Computed values

## rhombohedral AuMnC2O6 [R-3]
MACE-MPA-0 (machine-learned potential) results
mean atomic volume: 11.7 A^3/atom

## GeC [Cm]
MACE-MPA-0 (machine-learned potential) results
mean atomic volume: 12.4 A^3/atom

## orthorhombic TlAlPAs [Pmm2]
PBEsol+D3 results
mean atomic volume: 24.2 A^3/atom

## orthorhombic NaH2AlCO5 [Imma], +2% uniaxial strain along [001]
DFT-PBEsol results
mean atomic volume: 9.7 A^3/atom
lab value: unstrained NaH2AlCO5 (Imma): volume 9.84 Å³/atom (diffraction)

## cubic Na3Mn4Ge4 [I-43m]
DFT-PBE results
mean atomic volume: 19.8 A^3/atom

## rhombohedral Hg2Mg3S2Se3 [R3m]
DFT-PBEsol results
mean atomic volume: 25.8 A^3/atom

## orthorhombic InAsO4 [Cmmm]
MACE-MPA-0 (machine-learned potential) results
mean atomic volume: 11.5 A^3/atom

## orthorhombic Sr2HfTiO6 [Amm2], +1.5% biaxial strain in the (001) plane
DFT-PBEsol results
mean atomic volume: 13.2 A^3/atom